Computed values

formula	space group	case	theory	theoretical band gap [eV]	experiment
K3ClBr2	P-3m1	under 1 GPa	DD-RSH-CAM	8.07	-
Li3VSe2Te2	Cmm2	at the lattice parameters of Li3NbSe2Te2	HISS	2.43	-
Ag2CdSiTe4	I-42m	-	HSE12	1.40	-
wolframite-type ScNbO4	P2/c	-	DD-PBE0	5.24	band gap 4.8 eV (monoclinic wolframite-type, powder, UV-vis diffuse reflectance)
InGa2AlP4	P-42m	at the lattice parameters of InGa2AlAs4	DD-RSH-CAM	1.65	-
ordered MgS0.5Te0.5	P3m1	-	PBE0	3.04	-
Al4P2AsSb	Amm2	biaxially strained by +1.5% in the (001) plane	HSE12	1.47	-
NaLi2AgI4	I-42m	-1.5% axial strain in the [110] direction	TPSSh	4.11	-
magnesium metastannate	P21/m	-	MVS	2.58	MgSnO3 (phase not stated): optical gap 3.38 eV (film, direct allowed, spray-deposited from 1:1 Mg:Sn solution, annealed at 500 C, Tauc plot)
WMoSiGe3	Amm2	-	HSE06	0.00	-
Ti4InSnC2	P-6m2	at the lattice parameters of Ti4InAlC2	SCAN	0.00	-
sodium bromide	P42/mnm	-	DD-PBE0	7.70	NaBr (Fm-3m): band gap 7.1 eV
YNi2Al	P4/mmm	-	optB86b-vdW	0.00	-
BeZn3SeTe3	Pmm2	-	DD-r2SCANH	2.55	-
ordered BeS0.5Se0.5	P-4m2	under 8 GPa	HSE06	3.18	-
zinc-blende cadmium telluride	-	+4.5% axial strain in the [110] direction	RS-DDH	1.32	unstrained CdTe (F-43m): band gap 1.4 eV (298 K, direct)
TiRhAs	F-43m	+1% axial strain in the [111] direction	B1WC	1.74	-
LiLu2NbO6	R3	-	HSE06	5.65	-
Cd4Zn3Te7	R3m	-	revPBE0+SOC	2.06	-
V3Te2	I4/mmm	-	SCAN+rVV10	0.00	-
Fr6Se2IBr	P-6m2	(0001) plane strained biaxially by +2%, remaining dimensions unchanged	PBEsol	1.33	-
YTl2BiS4	P2/m	-	HLE16	2.06	-
Cu2ZnIn2Se5	Cm	-	SCAN0	1.54	-
Hf4PtPd	P4/mmm	-1.2% axial strain in the [001] direction	TM	0.00	-